Computed values

DFT-PBE predicts that strontium magnesium niobate (Sr₃MgNb₂O₉) (P3̄m1) has a ρ of 5.190 g cm⁻³, an average nearest-neighbor distance of 2.145 angstrom, a lattice parameter a of 5.705 angstrom, a lattice constant c of 7.004 angstrom and a Sr-site bond length averaged over the 12 nearest neighbours of 2.855 angstrom. Measurements on it find a density of 5.378 g/cm³ (hexagonal perovskite, ceramic, X-ray density) and a = 5.638, c = 6.92 Å (hexagonal perovskite, ceramic, 298 K).
DFT-PBE predicts that Na₄AuTl₃ (P4̄m2) has a ρ of 7.197 g cm⁻³, an average nearest-neighbor distance of 3.188 angstrom, a lattice parameter a of 5.099 angstrom, a lattice constant c of 8.004 angstrom and an Au-site bond length averaged over the 8 nearest neighbours of 3.150 angstrom.
DFT-PBEsol gives Ta₂HfN₃ (P6̄m2) a ρ of 14.70 g cm⁻³, an average nearest-neighbor distance of 2.226 angstrom, a lattice parameter a of 2.949 angstrom, a lattice constant c of 17.47 angstrom and a Hf-site bond length averaged over the 6 nearest neighbours of 2.260 angstrom.
DFT-r2SCAN predicts that lithium indium selenide (LiInSe₂) (I4/mcm) has a ρ of 4.846 g cm⁻³, an average nearest-neighbor distance of 2.766 angstrom, a lattice parameter a of 7.532 angstrom, a lattice constant c of 6.758 angstrom and a Li-site bond length averaged over the 10 nearest neighbours of 3.255 angstrom. In the lab, LiInSe2 (orthorhombic, Pna21) shows a density of 4.47 g/cm³.
DFT-PBE predicts that KRu₂S₆ (Fd3̄m) has a ρ of 3.466 g cm⁻³, an average nearest-neighbor distance of 2.455 angstrom, a lattice parameter a of 11.84 angstrom and a Ru-site bond length averaged over the 6 nearest neighbours of 2.337 angstrom.
DFT (LDA) predicts that Ag3TaSb2O9 (P-3m1) has a ρ of 8.354 g cm⁻³, an average nearest-neighbor distance of 2.107 angstrom, a lattice parameter a of 5.510 angstrom, a lattice constant c of 6.745 angstrom and an Ag-site bond length averaged over the 12 nearest neighbours of 2.754 angstrom.
DFT-PBE predicts that BAl5P6 (Cm) has a ρ of 2.388 g cm⁻³, an average nearest-neighbor distance of 2.251 angstrom, a lattice parameter a of 14.03 angstrom, a unit-cell edge length b of 3.757 angstrom, a lattice constant c of 9.091 angstrom and an angle β between the conventional lattice vectors a and c of 105.8 degrees.
DFT-PBEsol gives BaSrHf₂O₆ (Amm2) a ρ of 8.109 g cm⁻³, an average nearest-neighbor distance of 2.186 angstrom, a lattice parameter a of 7.842 angstrom, a unit-cell edge length b of 3.221 angstrom, a lattice constant c of 10.99 angstrom and a Hf-site bond length averaged over the 6 nearest neighbours of 2.107 angstrom.
DFT-PBE gives Tl₃NbSe₄ (I4̄3m) a ρ of 6.526 g cm⁻³, an average nearest-neighbor distance of 2.743 angstrom, a lattice parameter a of 8.042 angstrom and a Nb-site bond length averaged over the 4 nearest neighbours of 2.419 angstrom.
DFT-r2SCAN predicts that cubic caesium cadmium chloride (Pm3̄m) has a ρ of 4.003 g cm⁻³, an average nearest-neighbor distance of 2.850 angstrom, a lattice parameter a of 5.264 angstrom and a Cl-site bond length averaged over the 2 nearest neighbours of 2.632 angstrom. Measurements on it find a = 5.2 Å (diffraction). Measurements on CsCdCl3 (P63/mmc) find a density of 3.96 g/cm³ (single crystal, measured density).
DFT-r2SCAN gives In₂S₂Te (I4₁md) a ρ of 4.348 g cm⁻³, an average nearest-neighbor distance of 2.532 angstrom, a lattice parameter a of 7.622 angstrom, a lattice constant c of 11.08 angstrom and an In-site bond length averaged over the 4 nearest neighbours of 2.576 angstrom.
DFT-r2SCAN predicts that rock-salt zirconium mononitride (+2.4% (001) biaxial strain) has a ρ of 6.970 g cm⁻³, an average nearest-neighbor distance of 2.272 angstrom, a shortest N–neighbor distance in the first coordination shell of 2.272 angstrom, a distance from nitrogen to the furthest atom in its first coordination sphere of 2.349 angstrom and a lattice strain perpendicular to the (001) planes of -0.949 %. As measured, unstrained ZrN (B1, Fm-3m) has a density of 7.3 g/cm³ (X-ray).
DFT-r2SCAN predicts that K₂PbCuCl₆ (Fm3̄m) has a ρ of 3.390 g cm⁻³, an average nearest-neighbor distance of 2.699 angstrom, a lattice parameter a of 10.32 angstrom and a Cl-site bond length averaged over the 2 nearest neighbours of 2.581 angstrom.
DFT-PBEsol gives AlScInN₃ (C2/c) (71% unlike-species pairs, C2 ordering) a ρ of 5.874 g cm⁻³, an average nearest-neighbor distance of 2.122 angstrom, a lattice parameter a of 5.453 angstrom, a unit-cell edge length b of 9.317 angstrom, a lattice constant c of 5.398 angstrom and an angle β between the conventional lattice vectors a and c of 109.4 degrees.
DFT (LDA) gives HfTa₃Si₄ (Pmma) a ρ of 11.08 g cm⁻³, an average nearest-neighbor distance of 2.583 angstrom, a lattice parameter a of 3.549 angstrom, a unit-cell edge length b of 7.530 angstrom, a lattice constant c of 9.346 angstrom and a Ta-site bond length averaged over the 12 nearest neighbours of 2.841 angstrom.
DFT-PBE gives AlNi (P3m1) a ρ of 5.521 g cm⁻³, an average nearest-neighbor distance of 2.447 angstrom, a lattice parameter a of 2.747 angstrom, a lattice constant c of 11.83 angstrom and an Al-site bond length averaged over the 12 nearest neighbours of 2.666 angstrom. When AlNi (B2, Pm-3m) is measured, the density is 5.9 g/cm³ (approximate).
DFT-PBEsol gives Ca3MnO4 (Pm-3m) a ρ of 3.876 g cm⁻³, an average nearest-neighbor distance of 2.340 angstrom, a lattice parameter a of 4.680 angstrom and a Ca-site bond length averaged over the 6 nearest neighbours of 2.340 angstrom.
PBE+D3(BJ) gives 2H-tin(IV) sulfide a ρ of 4.497 g cm⁻³, an average nearest-neighbor distance of 2.582 angstrom, a lattice parameter a of 3.667 angstrom, a lattice constant c of 5.797 angstrom and a Sn-site bond length averaged over the 6 nearest neighbours of 2.582 angstrom. Experimentally, it has a density of 4.5 g/cm³ (288 to 298 K) and a = 3.65, c = 5.9 Å (1T layered).
PBE+D3(BJ) predicts that tetradymite-type Bi₂Se₂Te ([112̄0] axis strained uniaxially by +0.8%) has a ρ of 7.818 g cm⁻³, an average nearest-neighbor distance of 2.945 angstrom, a shortest Bi–neighbor distance in the first coordination shell of 2.876 angstrom and a distance from bismuth to the furthest atom in its first coordination sphere of 3.224 angstrom. In experiments on unstrained Bi2Se2Te (tetradymite structure, R-3m), the density is 7.94 g/cm³ (from X-ray cell).
r²SCAN+D3(BJ) predicts that β-Bi₂Pd has a ρ of 11.86 g cm⁻³, an average nearest-neighbor distance of 2.961 angstrom, a lattice parameter a of 3.368 angstrom, a lattice constant c of 12.95 angstrom and a shortest interatomic distance involving Pd of 2.961 angstrom. As measured, it has a density of 11.87 g/cm³ (β, X-ray density) and a = 3.362, c = 12.983 Å (β).
PBE+D3(BJ) gives Ta₃MoS₇Se (P3m1) a ρ of 6.937 g cm⁻³, an average nearest-neighbor distance of 2.461 angstrom, a lattice parameter a of 3.280 angstrom, a lattice constant c of 24.20 angstrom and a Ta-site bond length averaged over the 6 nearest neighbours of 2.479 angstrom.
DFT-r2SCAN predicts that MgSnO₂ (Imma) (Imm2 ordered phase) has a ρ of 4.281 g cm⁻³ and an average nearest-neighbor distance of 2.043 angstrom.
DFT-PBEsol gives Sr₂HfZrO₆ (Amm2) a ρ of 6.430 g cm⁻³, an average nearest-neighbor distance of 2.158 angstrom, a lattice parameter a of 8.222 angstrom, a unit-cell edge length b of 5.810 angstrom, a lattice constant c of 5.848 angstrom and a Zr-site bond length averaged over the 4 nearest neighbours of 2.050 angstrom.
DFT-PBEsol gives CaHgSb (P-62m) a ρ of 7.403 g cm⁻³, an average nearest-neighbor distance of 3.080 angstrom, a lattice parameter a of 7.975 angstrom, a lattice constant c of 4.428 angstrom and a Sb-site bond length averaged over the 9 nearest neighbours of 3.157 angstrom.
DFT-PBEsol gives wurtzite AlSb (P63mc) a ρ of 4.239 g cm⁻³, an average nearest-neighbor distance of 2.662 angstrom, a lattice parameter a of 4.340 angstrom, a lattice constant c of 7.145 angstrom and a Sb-site bond length averaged over the 4 nearest neighbours of 2.665 angstrom. In experiments on AlSb (F-43m), the density is 4.26 g/cm³ (300 K).
DFT-PBEsol gives scandium tellurate (Sc₂TeO₆) (R3̄) a ρ of 3.951 g cm⁻³, an average nearest-neighbor distance of 1.944 angstrom, a lattice parameter a of 5.554 angstrom, a lattice constant c of 14.79 angstrom and a Sc-site bond length averaged over the 3 nearest neighbours of 2.004 angstrom.
DFT-PBE predicts that MnFePd6 (P4/mmm) has a ρ of 10.47 g cm⁻³, an average nearest-neighbor distance of 2.743 angstrom, a lattice parameter a of 3.903 angstrom, a lattice constant c of 7.804 angstrom and a Pd-site bond length averaged over the 12 nearest neighbours of 2.760 angstrom.
rev-vdW-DF2 predicts that InPbS (R3̄m) has a ρ of 6.728 g cm⁻³, an average nearest-neighbor distance of 2.696 angstrom, a lattice parameter a of 3.763 angstrom, a lattice constant c of 42.76 angstrom and a S-site bond length averaged over the 3 nearest neighbours of 2.525 angstrom.
PBE+D3(BJ) predicts that Ga₂SeS (P6̄m2) (0% unlike-species pairs, P6̄m2 ordering) has a ρ of 4.507 g cm⁻³, an average nearest-neighbor distance of 2.417 angstrom, a lattice parameter a of 3.694 angstrom and a lattice constant c of 31.23 angstrom.
DFT-r2SCAN predicts that GaCdInO4 (R3m) has a ρ of 6.728 g cm⁻³, an average nearest-neighbor distance of 2.036 angstrom, a lattice parameter a of 3.375 angstrom, a lattice constant c of 27.09 angstrom and a Ga-site bond length averaged over the 5 nearest neighbours of 1.946 angstrom.
DFT-r2SCAN predicts that TaAlCo₆ (P6̄m2) has a ρ of 10.00 g cm⁻³, an average nearest-neighbor distance of 2.483 angstrom, a lattice parameter a of 5.074 angstrom, a lattice constant c of 4.182 angstrom and an Al-site bond length averaged over the 12 nearest neighbours of 2.549 angstrom.
DFT-PBE predicts that BiPb2TaO6 (Pmm2) has a ρ of 8.460 g cm⁻³, an average nearest-neighbor distance of 2.100 angstrom, a lattice parameter a of 3.952 angstrom, a unit-cell edge length b of 8.046 angstrom, a lattice constant c of 5.557 angstrom and a Bi-site bond length averaged over the 6 nearest neighbours of 2.473 angstrom.